Computed values

CdCrSeTe (space group R3m, No. 160); PET-OMat-S (machine-learned potential); V/N 29.7 Å^3/atom
La3YO6 (space group Pm, No. 6), (001)-plane biaxial strain: -1.5%; SevenNet-0 (machine-learned potential); V/N 15.8 Å^3/atom
Al6P5As (space group P3m1, No. 156), (0001)-plane biaxial strain: -1%; LDA; V/N 20.1 Å^3/atom
YSc5N6 (space group P2/m, No. 10); GGA-PBEsol; V/N 11.7 Å^3/atom
GeS2 (space group P3_221, No. 154); MACE-MPA-0 (machine-learned potential); V/N 24.2 Å^3/atom; vs lab value: GeS2 (I-42d): volume = 22.88 Å³/atom (diffraction)
MnFeCo2 (space group Imm2, No. 44), (001)-plane biaxial strain: +2.4%; GGA-PBEsol; V/N 11.4 Å^3/atom
HfZrS2TeSe (space group Pm, No. 6); CHGNet 0.3.0+D3(BJ) (machine-learned potential); V/N 24.3 Å^3/atom
CdHgTe2 (space group Cm); r²SCAN; V/N 35.4 Å^3/atom
Ni5B (space group I4/mmm, No. 139); GGA-PBE; V/N 10.5 Å^3/atom
WMoS2Se2 (space group P-6m2); PBE+D3(BJ); V/N 18.5 Å^3/atom
InGa4AlN6 (space group Cm, No. 8); PET-OMat-S (machine-learned potential); V/N 12.2 Å^3/atom
Al4SiO8 (space group C2/m, No. 12), 1.5 GPa; r²SCAN; V/N 9.4 Å^3/atom
Pt4GeSn (space group P-6m2); MACE-MPA-0 (machine-learned potential); V/N 16.6 Å^3/atom
L12 AgPt3 (space group Pm-3m), -4.5% uniaxial strain along [001]; PET-OMat-S (machine-learned potential); V/N 15.9 Å^3/atom; vs lab value: unstrained AgPt3 (Pm-3m): volume = 14.83 Å³/atom (diffraction)
AuAg9InSn (space group P4mm, No. 99), +2% [001] uniaxial strain; PET-OMAD-S (machine-learned potential); V/N 17.6 Å^3/atom
Sn2Si2Ge3C (space group Fmm2); PET-OMat-S (machine-learned potential); V/N 21.8 Å^3/atom
SnSi2Ge3 (space group Cm, No. 8); RPBE; V/N 25.3 Å^3/atom
Ta2MoC3 (space group C2/m, No. 12); r²SCAN; V/N 10.9 Å^3/atom
W4Mo3 (space group C2/m, No. 12), -0.75% [001] uniaxial strain; GGA-PBEsol; V/N 15.5 Å^3/atom
normal spinel Mg2TiO4 (space group Fd-3m); MACE-MPA-0 (machine-learned potential); V/N 10.9 Å^3/atom
Y2InGaO6 (space group P-6m2, No. 187), 4 GPa; MACE-MPA-0 (machine-learned potential); V/N 13.4 Å^3/atom
CuAu-ordered In0.5Ga0.5P (space group P-4m2, No. 115); r²SCAN; V/N 22.9 Å^3/atom
MnO (space group R-3m, No. 166), -1% [11-20] uniaxial strain; GGA-PBEsol; V/N 10.4 Å^3/atom; vs lab value: unstrained MnO (Fm-3m): volume = 10.99 Å³/atom (diffraction)
Hf2Ti7 (space group Amm2, No. 38); AM05; V/N 17.6 Å^3/atom